Calculated properties

CsRbTe3 (Cmc2_1) by AM05 → orientationally averaged effective hole mass (harmonic average) 1.202 mₑ
scheelite-type LuVO4, (101)-oriented surface, thickness t = 4.5 Å by HSE06 → surface energy σ 0.60 J m-2
GdY3Cu2O8 (Amm2) by r2SCAN → magnetic moment per atom 0.50 μB per atom
Cs2SnHgBr6 (Fm-3m), neutral vacant Cs site (Va_Cs), 40-atom cell, chemical potentials of the pure elements by LDA (remark: doubtful) → E_form 3.73 eV
Zr4Zn2In5 (P2/m) by PET-OMat-S (machine-learned potential) → atomic volume 21.3 A^3/atom
MoCo3 (I4/mmm), neutral Co antisite on the Mo site (Co_Mo), periodic cell with 32 atoms by PBEsol → DOS near EF (about ±0.4 eV) 1.208 states/eV per atom, spin polarization P close to the Fermi level -18.81 %, total spin moment ms of the cell 17.25 Bohr magnetons, maximum atom-resolved spin moment 1.500 Bohr magnetons
Cu3Au-type PdCu3, Co incorporated on the Pd sublattice (Co_Pd), 1/8 substitution by r2SCAN → ΔE_sub 0.90 eV
bridgmanite (MgSiO3) (Pnma), Mo substituting for Mg, 1 in 8 by TPSS → total spin moment ms of the cell 2 Bohr magnetons, maximum atom-resolved spin moment 1.659 Bohr magnetons
YbAu2 (I4/mmm), (110)-oriented surface, thickness t = 5.2 Å by SG4 (remark: 4f levels left out) → calculated band gap Eg 0.00 eV
CsRhSeS (R3m) by MACE-MPA-0 (machine-learned potential) → ΔH_mix relative to CsRhSe2 (R-3m) and CsRhS2 (R-3m) 6.188 meV per atom
Sr2CuGe2 (C2/m) by r2SCAN → calculated band gap Eg 0.00 eV
TaNbCu3Al3 (P4mm), Co incorporated on the Cu sublattice (Co_Cu) (next to 2 Al, 6 Cu, 2 Nb and 2 Ta), 1/12 substitution by LDA (remark: doubtful: it includes the strain energy of another functional's geometry) → ΔE_sub -0.38 eV
MgZn3O4 (Pmc2_1) by DD-RSH-CAM → calculated max. energy gap near EF 4.773 eV, calculated E_gap (HOMO-LUMO) 4.773 eV [lab value: Mg0.25Zn0.75O (alloy, wurtzite, P63mc): band gap 3.8 eV (film, 300 K, optical absorption)]
V3W3Cr2, (010) film, about 8 Å thick ({110} on the underlying tetragonal axes) by HSE06 → workfunction 4.89 eV
GaAlAs2 (P-3m1), (11-20)-oriented surface, thickness t = 7.5 Å by r2SCAN+rVV10+SOC → workfunction 5.64 eV
Ir2Cu3Al5 (C2/m), neutral Ir interstitial, 30-atom cell, from the pure elements by r2SCAN+D3(BJ) → E_form -0.78 eV
γ-PbGe4O9, Al incorporated on the Ge sublattice (Al_Ge) (site 3 of 3), 1/8 substitution by r2SCAN+rVV10 → calculated max. energy gap near EF 4.345 eV, calculated E_gap (HOMO-LUMO) 0.000 eV
Fr2Na3LiP2 (Pm) by r2SCANh (remark: doubtful: it includes the strain energy of another functional's geometry) → ΔH_mix relative to FrNa2P (Pmmn) and FrLi2P (Pmmn) 26.26 meV per atom
ScTiIr (P-62m), (10-10)-oriented surface, thickness t = 9.4 Å by r2SCAN+SOC → surface energy σ 2.16 J m-2
WNi3 (I4/mmm), (100) surface, 3.5 Å film by optB86b-vdW → workfunction 5.18 eV
GaAl3N2P2 (P3m1), In incorporated on the Ga sublattice (In_Ga), 1/4 substitution by r2SCAN+D3(BJ) → ΔE_sub 0.42 eV
TiVSi4 (C2/m), neutral vacant Si site (Va_Si) (next to 4 Si, 1 Ti and 3 V), 36-atom cell, chemical potentials of the pure elements by HSE06 (remark: doubtful: it includes the strain energy of another functional's geometry) → E_form 0.06 eV
Mg2ZrO4 (C2/m) by PBEsol → CBM effective mass 0.72 mₑ
Sn3Ge3Se4Te2 (Cm), As substituting for Te (next to 4 Ge and 2 Sn), 25% As by r2SCAN → cell length a 18.14 angstrom, cell length b 4.111 angstrom, c lattice constant 8.760 angstrom, ⟨dNN⟩ (dopant site, 6-fold coordination) 2.890 angstrom, volume change per atom -2.738 %